{"compound": "Rb4AsBr3", "space_group": "P21", "system": "(101) surface", "method": "r2SCAN+rVV10", "surface energy per unit area [J/m²]": 0.2}
{"compound": "MgNbAl₂", "space_group": "P4/mmm", "system": "(212) facet", "method": "PBEsol", "WF [eV]": 4.2}
{"compound": "Sr₄LaBiTe₄", "space_group": "I4/m", "method": "HSE06", "calculated smallest direct band-gap energy Eg,dir [eV]": 1.31, "bandgap calculated with spin–orbit coupling (SOC) [eV]": 0.83}
{"compound": "Cs4AuI3", "space_group": "P4/mmm", "method": "r2SCAN+rVV10", "vertical energy gap from the conduction band edge to the next band up [eV]": 0.89, "smallest separation ΔE_min to the next band for near-edge hole states [eV]": 0.48, "hole effective mass in the lightest direction [m0]": 1.03, "hole effective mass in the heaviest direction [m0]": 2.37, "splitting between the spin-up and spin-down valence band maxima [eV]": 0.00, "splitting between the top two valence bands at the VBM [eV]": 0.97}
{"compound": "Fe₃Pt", "space_group": "P6₃/mmc", "method": "r2SCAN", "cell volume per atom [Å3/atom]": 13, "lab value": "Fe3Pt (Pm-3m): volume 14.49 Å³/atom (diffraction)"}
{"compound": "LiSrBiMoO₆", "space_group": "Pna2₁", "method": "r2SCAN", "cell volume per atom [Å3/atom]": 16}
{"compound": "Re₈Al₇Si₉", "space_group": "P4mm", "method": "r2SCAN", "bulk modulus [GPa]": 227}
{"compound": "Ti12Si17As7", "space_group": "Amm2", "method": "r2SCAN", "bulk modulus [GPa]": 135}
{"compound": "Zn24S23", "space_group": "Cm", "method": "HSE06", "calculated VBM–CBM gap [eV]": 3.1}
{"compound": "CsTi₃O₆", "space_group": "Cm", "method": "r2SCAN", "bulk modulus [GPa]": 64}
{"compound": "AlGeSe", "space_group": "R3̄m", "method": "G0W0 with spin-orbit coupling", "calculated VBM–CBM gap [eV]": 1.6}
{"compound": "Sc₃HfC₂", "space_group": "R3̄m", "method": "r2SCAN", "ρ_calc [g/cm^3]": 5.42, "energy above the lowest-energy combination of other phases [meV/atom]": 7, "cohesive energy [eV atom⁻¹]": 6.26, "total density of states (TDOS) at EF [per eV per atom]": 0.31}